Computed values

h-boron nitride, -0.75% biaxial strain in the (0001) plane by r²SCAN+rVV10 -> energy relative to the unstrained cell 3.789 meV/atom, mean in-plane stress, positive in tension -8.809 GPa
Li$_4$Cr$_3$Ni$_3$O$_{12}$ (lithium chromium nickel oxide) in F222 by PBE+U -> volume 9.5 Å³/atom
BiSbO4 in P-4m2, at 4 GPa by MACE-MPA-0 (machine-learned potential) -> volume 12.6 Å³/atom; vs experiment: BiSbO4 (C2/c) at ambient pressure: volume 12.86 Å³/atom (293 K, diffraction)
GeSiO$_4$ in Cmmm, -1.2% uniaxial strain along [100] by GGA-PBE (remark: without LO-TO splitting) -> highest zone-center phonon frequency 858 cm-1
L12 ScPt3 in Pm-3m by GGA-PBEsol -> density of states within about 0.2 eV of the Fermi level 0.681 states/eV per atom, mean Fermi velocity 3.930 10⁵ m/s, shear modulus (Hill average) 108.9 GPa, Young's modulus (Hill average) 281.8 GPa, elastic constant C11 334.2 GPa, elastic constant C12 174.5 GPa
ScTaCl$_8$ (scandium tantalum chloride) in P2, +2% biaxial strain in the (001) plane by PBE+D3(BJ) -> lattice constant a 6.253 Å, density 3.073 g/cm³, mean distance to the nearest neighbour 2.342 Å, shortest distance from Cl to its first shell of neighbours 2.262 Å, longest distance from Cl to its first shell of neighbours 2.561 Å, strain normal to the (001) plane -0.700 %
cubic perovskite lanthanum aluminate, -2% biaxial strain in the (111) plane by GGA-PBEsol -> volume 10.4 Å³/atom; vs experiment: unstrained LaAlO3 (Pm-3m): volume 11.08 Å³/atom (diffraction)
Hf$_3$SSe$_5$ in R3, -0.5% biaxial strain in the (0001) plane by rev-vdW-DF2 -> volume 24.2 Å³/atom
GePdO$_2$ in P4/mmm by GGA-PBE -> bulk modulus 120 GPa
InBPSb in Pmm2 by GGA-PBEsol (remark: without LO-TO splitting) -> highest zone-center phonon frequency 756 cm-1
β-tin germanium in I4$_1$/amd by GGA-PBEsol -> density of states within about 0.4 eV of the Fermi level 0.387 states/eV per atom
Ti$_4$AlC$_2$As in P$\bar{6}$m2 by r²SCAN -> theoretical band gap 0.00 eV